First-principles data

r2SCAN+rVV10 predicts that ThS2Br2 (space group C2/m) has a volume of 31.2 Å³/atom.
r2SCAN+rVV10 gives orthorhombic zirconium pentatelluride (space group Cmcm, #63) a volume of 33.9 Å³/atom.
Measurements on Ba2CaOsO6 (Fm-3m) find a volume of 14.60 Å³/atom (diffraction). DFT-r2SCAN predicts that Ba2CaOsO6 (space group Fm-3m) has a volume of 14.6 Å³/atom.
r2SCAN+rVV10 gives orthorhombic silver hydrosulfide (space group Aem2, #39) a volume of 18.1 Å³/atom.
DFT-r2SCAN gives Ti4CN3 (space group R-3m) a volume of 9.6 Å³/atom.
r2SCAN+U predicts that a random substitutional alloy of Sr2V0.5Ti0.5O4 (space group I4/mmm, #139) has a volume of 13.5 Å³/atom.
Experiment gives VFe2Si (Fm-3m) a volume of 11.15 Å³/atom (diffraction). DFT-r2SCAN gives full-Heusler VFe2Si a volume of 11.2 Å³/atom.
In experiments on SiO2 (P6222), the volume is 13.23 Å³/atom (diffraction). DFT-r2SCAN predicts that hexagonal silica (space group P6222, #180) has a volume of 13.7 Å³/atom.